## MgScGa2 (P4/mmm)
AM05 results
remark: without LO-TO splitting
top zone-centre optical mode: 304 cm⁻¹

## rubidium copper hafnium sulfide Rb2Cu2HfS4 (C222)
HSEsol results
remark: without LO-TO splitting
top zone-centre optical mode: 396 cm⁻¹

## mercury telluride HgTe (F-43m), ε = +2% along [111], all other strain components zero
rev-vdW-DF2 results
remark: without LO-TO splitting
top zone-centre optical mode: 100 cm⁻¹
expt.: HgTe (zinc blende, F-43m): highest zone-centre phonon 116 cm⁻¹ (film, 1.5 K, resonant Raman scattering)

## CsTlO2 (R-3m), -2.25% biaxial strain in the (0001) plane
DFT (r2SCAN) results
remark: without LO-TO splitting
top zone-centre optical mode: 431 cm⁻¹

## Bi2OS2 (P4/nmm)
rVV10 results
remark: without LO-TO splitting
top zone-centre optical mode: 446 cm⁻¹

## indium nitride InN (P-6m2)
DFT (r2SCAN) results
remark: without LO-TO splitting
top zone-centre optical mode: 302 cm⁻¹
expt.: InN (F-43m): highest zone-centre phonon 457 cm⁻¹ (film, Raman scattering)

## Pt4AgTiCu4 intermetallic (Pmmm), at 20 GPa
PET-OMat-S (machine-learned potential) results
remark: without LO-TO splitting
top zone-centre optical mode: 294 cm⁻¹

## hafnium zirconium aluminum nitride HfZr5Al3N3 (Cm)
DFT (r2SCAN) results
remark: without LO-TO splitting
top zone-centre optical mode: 528 cm⁻¹

## strontium calcium fluoride SrCa2F6 (P-31m), -0.8% isotropic strain within the (0001) plane
PET-OMat-S (machine-learned potential) results
remark: without LO-TO splitting
top zone-centre optical mode: 381 cm⁻¹

## Ba2MnTeO6 (Fm-3m)
DFT (r2SCAN) results
remark: not the ground state; without LO-TO splitting
top zone-centre optical mode: 658 cm⁻¹

## LuHgOS (Cmme)
SevenNet-0 (machine-learned potential) results
remark: without LO-TO splitting
top zone-centre optical mode: 521 cm⁻¹

## Cs4AuBr3 (Cmmm)
PET-OMAD-S (machine-learned potential) results
remark: without LO-TO splitting
top zone-centre optical mode: 79 cm⁻¹